DFT results

HSE06@PBE predicts that RbInS2 (space group I4/mcm) has a calculated Eg^dir of 3.164 eV. DFT (PBE) predicts that In2Hf2O7 (space group C2/m) (+2.25% shear strain between [010] and [100]) has an E_strain of 0.825 meV per atom and a shear stress of 0.716 GPa. r2SCAN meta-GGA predicts that eta2-AlCu has a mean atomic volume of 13.7 Å³ per atom. Experiment gives it a volume of 14.03 Å³/atom (diffraction). MACE-MPA-0 (machine-learned potential) predicts that cubic LaH₃ (-1% uniaxial strain parallel to [110]) (remark: without LO-TO splitting) has a highest Γ-point phonon frequency of 965 cm-1. HSE06@PBE gives InBN₂ (space group R3m, #160) (at 4 GPa) a calculated Eg^dir of 1.848 eV. GFN1-xTB (tight binding) predicts that Bi₆TeSe₅ (space group P3m1, #156) has a bulk modulus K of 57 GPa. DFT (PBEsol) gives Au3PdCu4Sn4 (space group Amm2) (-2.25% uniaxial strain along [100]) a mean atomic volume of 17.2 Å³ per atom. DFT (PBE) gives TiBiAl₂O₆ (space group R3, #146) a calculated bandgap of 0.00 eV. DFT (PBEsol) gives ScBN₂ (space group R3m, #160) a calculated density of 3.545 g/cm³, a ⟨dNN⟩ of 1.700 Å, a lattice parameter along the a axis of 2.973 Å, a unit-cell edge length c of 15.39 Å and a mean bond length between the Sc site and its 4 nearest neighbours of 2.013 Å. DFT (PBEsol) predicts that CrMoN₂ (space group P3m1, #156) (-1.5% equibiaxial strain in (0001)) has a lattice parameter along the a axis of 2.719 Å, a unit-cell edge length c of 10.84 Å, a calculated density of 8.417 g/cm³, a ⟨dNN⟩ of 2.054 Å, a shortest Mo nearest-neighbour distance of 2.101 Å and a distance from molybdenum to the furthest atom in its first coordination sphere of 2.177 Å. DFT (PBEsol) gives ordered CdTe₀.₇₅Se₀.₂₅ (space group R3m, #160) a calculated density of 7.272 g/cm³, a ⟨dNN⟩ of 2.870 Å, a lattice parameter along the a axis of 8.391 Å, a unit-cell edge length c of 10.24 Å and a mean bond length between the Cd site and its 6 nearest neighbours of 2.968 Å. GFN1-xTB (tight binding) gives a sheet of MoSe2 (+3% biaxial strain in its plane) an E_strain of 16.66 meV per atom and an average in-plane stress (tensile positive) of 2.583 N/m. Tersoff (force field) predicts that ordered Si₀.₁₂₅Ge₀.₈₇₅ (space group Amm2, #38) (+2% uniaxial strain parallel to [010]) has an E_strain of 3.994 meV per atom and a uniaxial stress (+ tensile, − compressive) of 2.860 GPa. PBE+U gives ScMn₂F₈ (space group I4̄2m, #121) a heat of formation of -3.30 eV/atom. DFT (PBEsol) gives MnGa2S4 (space group I-4) a lattice parameter along the a axis of 5.365 Å, a unit-cell edge length c of 10.32 Å, a calculated density of 3.607 g/cm³ and a ⟨dNN⟩ of 2.315 Å. Experiment gives it a = 5.46 Å (single crystal, X-ray diffraction). Experiment gives MnGa2S4 (α, C2/c) a density of 3.6 g/cm³ (X-ray density). PW91 gives TiPdGe (space group P6̄2m, #189) (-1.5% equibiaxial strain in (0001)) a density of states within about 0.2 eV of the Fermi energy of 0.556 states/eV per atom.